Simulation summary

- wurtzite CdTe (P6_3mc): DFT-r2SCAN V/N 35.3 Å³/atom [lab value: CdTe (F-43m): volume = 34.01 Å³/atom (diffraction)]
- SnSSe (Cm), under uniaxial strain of +2% in the [010] direction: PET-OMat-S+D3(BJ) (machine-learned potential) V/N 24.2 Å³/atom
- ordered InAs0.2Sb0.8 (R3m): DFT-PBE V/N 35.1 Å³/atom
- Li3N (P6/mmm), -0.5% biaxial strain in the (0001) plane: SevenNet-l3i5+D3(BJ) (machine-learned potential) V/N 10.5 Å³/atom [lab value: unstrained Li3N (P6/mmm): volume = 11.36 Å³/atom (diffraction)]
- Ge3Si5 (Cm), +3% biaxial strain in the (100) plane: Tersoff (force field) V/N 23.0 Å³/atom
- GeSc2SeTe3 (Imm2), -0.8% uniaxial strain along [010]: DFT-r2SCAN V/N 27.8 Å³/atom
- Mg7ZnO8 (P2/m): PET-OMat-S (machine-learned potential) V/N 9.7 Å³/atom
- hexagonal close-packed Rh: GFN1-xTB (tight binding) V/N 14.4 Å³/atom [lab value: Rh (Fm-3m): volume = 13.75 Å³/atom (diffraction)]
- CoFe (R-3m): DFT-PBEsol V/N 10.8 Å³/atom [lab value: CoFe (Pm-3m): volume = 11.66 Å³/atom (diffraction)]
- MgGeN2 (P3m1): DFT-r2SCAN V/N 11.9 Å³/atom
- SnSi2Ge3 (Cm): DFT-PBEsol V/N 23.5 Å³/atom
- Mg4Sn2SiGeN8 (P1): SevenNet-l3i5 (machine-learned potential) V/N 12.9 Å³/atom
- layered perovskite Sr2MoO4: DFT-PBE V/N 14.4 Å³/atom
- BaPb2Zr3O9 (Amm2), +1% uniaxial strain along [100]: DFT-PBEsol V/N 14.6 Å³/atom
- cubic double perovskite ScPb2SbO6: DFT-PBE V/N 13.7 Å³/atom
- osbornite (TiN), biaxially strained by +0.75% in the (110) plane: DFT-PBE V/N 9.7 Å³/atom [lab value: unstrained TiN (Fm-3m): volume = 9.49 Å³/atom (diffraction)]